Calculated properties

Q: What does PBEsol0 give for monoclinic C3H9Br2IO (C2/c) (remark: doubtful: the k-points may have missed a band edge, or a crossing of bands)?
A: The theoretical energy band gap is 4.09 eV.

Task: estimate the optB88-vdW result for orthorhombic ordered NiGe0.5Si0.5 (Pmc21) (+1.6% uniaxial strain parallel to [100]).
Answer: theoretical energy band gap 0.00 eV

Q: What does HSE06 give for tetragonal ordered Cd0.25Zn0.5Hg0.25S (I-4)?
A: The theoretical energy band gap is 2.08 eV.

Q: What does LDA give for trigonal GeSi5 (P3m1) (+1.2% uniaxial strain parallel to [11-20])?
A: The theoretical energy band gap is 0.00 eV.

Task: estimate the HSE06 result for monoclinic KAgHgS2 (C2/m).
Answer: theoretical energy band gap 1.21 eV

Q: What does HSE06 give for La5Se4S (I4/mmm)?
A: The theoretical energy band gap is 0.00 eV.

Q: What does PBEsol give for tetragonal BaIrSn (P4/nmm) (lattice fixed to that of BaIrGe)?
A: The theoretical energy band gap is 0.00 eV.

Q: What does SOGGA11-X give for monoclinic RbUO3Cl (P21/m) (ε = +3% along [100], all other strain components zero)?
A: The theoretical energy band gap is 6.24 eV.

Task: estimate the HSE06 result for monoclinic AgAuSnO2 (C2/c).
Answer: theoretical energy band gap 1.59 eV

Task: estimate the GW (G0W0@HSE06) result for urea (CH4N2O) (under an applied pressure of 6 GPa).
Answer: theoretical energy band gap 8.45 eV
Experiment gives CH4N2O (P-421m) at ambient pressure an optical gap of 6.18 eV (optical data).

Task: estimate the LDA result for CuSn3O4 (P4mm).
Answer: theoretical energy band gap 0.00 eV

Q: What does M06-SX give for Mn2CrSe4 (P-42m) (on the lattice of Cu2CrSe4) (remark: doubtful)?
A: The theoretical energy band gap is 0.00 eV.

Task: estimate the r2SCAN result for orthorhombic AlTaO4 (Cmc21).
Answer: theoretical energy band gap 3.71 eV

Task: estimate the LDA result for orthorhombic ordered Ba0.25Ca0.75O (Cmmm).
Answer: theoretical energy band gap 2.61 eV

Task: estimate the HSE06 result for a sheet of HfZrTaS6.
Answer: theoretical energy band gap 0.00 eV

Q: What does PBEsol give for tetragonal YTiNbIr2 (I-4m2)?
A: The theoretical energy band gap is 0.00 eV.

Q: What does PBEsol give for Ru3Zn2Sn (P-3m1)?
A: The theoretical energy band gap is 0.00 eV.

Task: estimate the r2SCAN result for tetragonal Na2UF8 (I4/mmm).
Answer: theoretical energy band gap 3.21 eV

Task: estimate the HSE06+D3 result for rhombohedral SiCl3 (R-3).
Answer: theoretical energy band gap 6.40 eV

Task: estimate the M08-SO result for CoCl2 (P-3m1).
Answer: theoretical energy band gap 7.95 eV
In the lab, CoCl2 (R-3m) shows an optical gap of 3.35 eV (single crystal, charge-transfer absorption edge).

Task: estimate the HSE06@PBE result for cubic AgTlGeF6 (F-43m) (lattice fixed to that of NaTlGeF6).
Answer: theoretical energy band gap 4.91 eV

Task: estimate the WC result for cubic ScPb2TaO6 (Fm-3m).
Answer: theoretical energy band gap 2.51 eV

Q: What does AM05 give for Cs2RuF6 (Fm-3m)?
A: The theoretical energy band gap is 0.00 eV.

Q: What does r2SCAN give for monoclinic Au3AgSn3 (Cm) (biaxially strained by +1% in the (100) plane, cell otherwise fixed)?
A: The theoretical energy band gap is 0.00 eV.

Task: estimate the r2SCAN result for monoclinic Cu2In3Sb2 (C2/m).
Answer: theoretical energy band gap 0.00 eV

Task: estimate the LDA result for cubic CrZn3Se4 (P-43m) (spin polarization neglected).
Answer: theoretical energy band gap 0.00 eV

Task: estimate the PBEsol result for orthorhombic CoNiCu3 (Imm2) (under an applied pressure of 5 GPa).
Answer: theoretical energy band gap 0.00 eV

Q: What does PBEsol give for orthorhombic Ta5VCo10 (Immm) (biaxially strained by +3% in the (001) plane, cell otherwise fixed)?
A: The theoretical energy band gap is 0.00 eV.

Task: estimate the B3PW91 result for rhombohedral GaS (R-3m).
Answer: theoretical energy band gap 2.97 eV
In the lab, GaS (3-layer polytype, R-3m) shows a band gap of 2.55 eV (film, room-temperature photoluminescence).

Task: estimate the HISS result for orthorhombic NbAs (Cmcm).
Answer: theoretical energy band gap 0.00 eV
Experiment gives NbAs (I41md) a band gap of 0 eV (a metal, no gap).

Task: estimate the HSE06 result for monoclinic ordered Ga0.2Al0.8As0.2Sb0.8 (Cm).
Answer: theoretical energy band gap 1.43 eV

Q: What does PBEsol give for changchengite (IrBiS) (ε = -3.6% along [001], all other strain components zero)?
A: The theoretical energy band gap is 0.70 eV.